Calculated properties

## trigonal SnHfSi₂O₈ [P3m1, No. 156], on the lattice of SnGeSi2O8
DFT-PBE results
theoretical band gap: 3.44 eV

## Sn₃PbO₄, nanosheet, +1.6% uniaxial strain in its plane, at right angles to a shortest lattice vector, other dimensions held
DFT-PBEsol results
theoretical band gap: 2.64 eV

## rhombohedral lithium bismuthate [R3̄, No. 148]
DFT-PBEsol results
theoretical band gap: 1.05 eV
experiment: LiBiO3 (Pccn): optical gap 1.8 eV (diffuse reflectance)

## TiZr2Al [Fm-3m]
DFT-PBE results
remark: not the ground state
theoretical band gap: 0.00 eV

## hexagonal actinium chloride [P6₃/m, No. 176], on the lattice of AcBr3
DFT-PBEsol results
theoretical band gap: 5.02 eV

## rhombohedral lead metaantimonate [R3̄m, No. 166]
WC results
theoretical band gap: 2.20 eV
experiment: PbSb2O6 (P-31m): band gap 3.54 eV (powder, UV-vis diffuse reflectance)

## trigonal Ge₄PbC₃ [P3m1, No. 156], on the lattice of Ge4SnC3
DFT (r2SCAN) results
theoretical band gap: 0.00 eV

## cubic Na₂MnF₆ [Fm3̄m, No. 225]
LDA+U results
theoretical band gap: 3.58 eV

## rhombohedral Na₂Hf₃Cl₈ [R3m, No. 160]
DFT (r2SCAN) results
theoretical band gap: 0.54 eV

## GaTe, sheet
PBE+D3(BJ) results
theoretical band gap: 1.52 eV

## trigonal C₅Si₇ [P3m1, No. 156], +3.6% shear strain between [1-100] and [0001]
DFT-PBEsol results
theoretical band gap: 0.00 eV

## RbKSn2O3 [R-3m], +0.5% biaxial strain in the (0001) plane
DFT-PBEsol results
theoretical band gap: 0.93 eV

## alpha-quartz silica [P3₂21, No. 154], +1% uniaxial strain along [1-100]
DFT-PBE results
theoretical band gap: 5.66 eV
experiment: unstrained SiO2 (quartz, P3121): band gap 9.0 eV (approximate)

## Li4Ga4SSe7 [P3m1]
r²SCAN+D3(BJ) results
theoretical band gap: 0.00 eV

## β1-divanadium hydride, +1.5% biaxial strain in the (001) plane
DFT-PBE results
theoretical band gap: 0.00 eV
experiment: unstrained VH0.5 (alloy): band gap 0 eV (a metal, no gap)

## defect chalcopyrite zinc indium telluride, +1.6% biaxial strain in the (001) plane, other dimensions held
PBE+D3 results
theoretical band gap: 0.83 eV
experiment: unstrained ZnIn2Te4 (I-4): band gap 1.4 eV (indirect, photoconductivity)